Computed values

AlBr2I (P-1) by HSE06+D3 -> theoretical energy band gap 4.70 eV
tetragonal potassium bromoplatinite (K2PtBr4) (P4/mmm), cell parameters taken from K2PtCl4 by r2SCAN -> theoretical energy band gap 1.49 eV
monoclinic AuPS2 (Pm) by HSE06+D3 -> theoretical energy band gap 1.54 eV
Ga3AlPSb3 (Amm2) by HISS -> theoretical energy band gap 0.55 eV
tetragonal Ga2ZnMgSr (I-4m2), at 1 GPa by HSE06 -> theoretical energy band gap 0.00 eV
orthorhombic dititanium monoxide (Ti2O) (Cmcm) by OFR2 -> theoretical energy band gap 0.00 eV
tetragonal MgBaTe2 (P4/mmm) by HSE06 -> theoretical energy band gap 0.41 eV
hexagonal tripotassium antimonide by PBEsol -> theoretical energy band gap 0.42 eV; vs lab value: band gap = 1.1 eV (hexagonal, n-type photocathode)
orthorhombic Sn2Cd2HgTe5 (Imm2) by HSE06 -> theoretical energy band gap 0.00 eV
tetragonal TaLaSi (P4/nmm), cell parameters taken from LaZrSi by PBEsol -> theoretical energy band gap 0.00 eV
monoclinic Ag2PbSiSTe3 (Cm) by HSE06 -> theoretical energy band gap 1.46 eV
trigonal PtZrS3Te (P3m1), cell parameters taken from ZrHfS3Te by HSE06 -> theoretical energy band gap 0.00 eV
orthorhombic MoNbSiGe (Pmm2) by HSE06 -> theoretical energy band gap 0.00 eV
rhombohedral ZnHg2MgSe4 (R3m), uniaxial strain ∥ [0001]: +2.4% by HISS+SOC -> theoretical energy band gap 1.11 eV
Al2PSb (R3m), at 1 GPa by PBEsol -> theoretical energy band gap 0.37 eV
B2 ZrRu (Pm-3m) by HSE06 -> theoretical energy band gap 0.00 eV
monoclinic CdAu2SiSe2Te2 (C2) by B3LYP -> theoretical energy band gap 1.65 eV
orthorhombic Hg4SeTe3 (Pmm2) by r2SCAN -> theoretical energy band gap 0.00 eV
rhombohedral Cu3Ir4 (R3), at 20 GPa by optB88-vdW -> theoretical energy band gap 0.00 eV
monoclinic TaHfSi2O7 (C2) by HSE06 -> theoretical energy band gap 0.00 eV
tetragonal LiNaTe (P4/nmm) by HSE06 -> theoretical energy band gap 3.05 eV
triclinic InSeS2 (P1) by M08-HX -> theoretical energy band gap 4.01 eV
trigonal Ta2SrBa3O9 (P-3m1), (10-10) biaxial strain, ε = +2.4% by HSE06 -> theoretical energy band gap 4.96 eV
rhombohedral Zn4CdS5 (R3m) by HSE06 -> theoretical energy band gap 2.71 eV; vs lab value: Zn4CdS5 (alloy, F-43m): band gap = 3.25 eV (film, 190 nm, optical absorption)
Ca2Ta2O7 (C2/m) by GW (G₀W₀@HSE06) -> theoretical energy band gap 7.10 eV
tetragonal Ba2OTe (P4/nmm) by r2SCAN -> theoretical energy band gap 2.20 eV; vs lab value: optical gap = 3.0 eV (approximate value)
In3GaSe4 (R3m) by GW (G₀W₀@r²SCAN) -> theoretical energy band gap 1.29 eV
PbSi2CGe2 (Cm) by HSE06 -> theoretical energy band gap 0.00 eV
PtMn (P4/mmm), +1.5% biaxial strain in the (110) plane by optB88-vdW -> theoretical energy band gap 0.00 eV; vs lab value: unstrained PtMn (P4/mmm): band gap = 0 eV (metallic, no gap)
monoclinic AlGaS2Se (Cm), +2.4% [010] uniaxial strain, lateral dimensions fixed by evGW@r²SCAN -> theoretical energy band gap 3.78 eV
Hg3SSeTe (P3m1), on the lattice of Cd3SSeTe by WC -> theoretical energy band gap 0.00 eV
monoclinic BeNa2GeSe2S2 (C2) by PBEsol -> theoretical energy band gap 2.34 eV